Computed values

LiMgBN2 [I-4m2], (100) slab, 11.3 Å film
functional: HSE06
theoretical smallest direct gap: 3.655 eV

LaO2 [C2/m], (010) slab, 10.2 Å film
functional: r²SCAN+rVV10+SOC
theoretical smallest direct gap: 3.026 eV

Li2HOCl [P4mm]
functional: LDA
theoretical smallest direct gap: 5.267 eV

NaIn2I3 [Immm], (001) slab, 21.5 Å film
functional: LDA
theoretical smallest direct gap: 1.471 eV

HgZnO2 [R-3m], (11-20) slab, 6.4 Å film
functional: r2SCAN
theoretical smallest direct gap: 2.332 eV

CaGe2As2 [R-3m], two-dimensional (2D) nanosheet, 1 layer
functional: HSE06
theoretical smallest direct gap: 1.614 eV

Hf2SSe3 [Pmn21], two-dimensional (2D) nanosheet, 2 layers
functional: HISS
theoretical smallest direct gap: 1.690 eV
orientationally averaged effective hole mass (harmonic average): 0.213 m_0
measured: bulk Hf2SSe3 (alloy, P-3m1): band gap 1.35 eV (300 K, optical absorption edge)

Hf2PtNiSi2 [R3m], (11-20) surface, 8.3 Å film
functional: PBEsol
remark: doubtful: the gap is so narrow that the bands may be crossed or inverted
theoretical smallest direct gap: 0.217 eV

Ba2CdZnO2S2 [P3m1], (11-20) surface, 10.2 Å film
functional: PBEsol+D3(BJ)
theoretical smallest direct gap: 2.358 eV

NH4At [P-43m], (110) slab, 12.3 Å film
functional: HISS
theoretical smallest direct gap: 3.555 eV

AuGaS2 [Cc], (010) slab, 8.4 Å film
functional: PBEsol
theoretical smallest direct gap: 1.480 eV

Ba2AuP [R-3m], (11-20) slab, 18.5 Å film
functional: r2SCAN
theoretical smallest direct gap: 0.625 eV

Ga6P2As3Sb [Cm], (010) surface, 17.9 Å film
functional: mBEEF
theoretical smallest direct gap: 1.199 eV

wurtzite-derived Mg2SbN3 [Cmc21]
functional: HISS+SOC
theoretical smallest direct gap: 3.562 eV

BaMgY2O5 [Immm], (100) slab, 7.5 Å film
functional: HSE12
theoretical smallest direct gap: 3.985 eV

Mg2Zn3S4Te [R3m], (11-20) surface, 5.9 Å film
functional: HSE06
theoretical smallest direct gap: 3.217 eV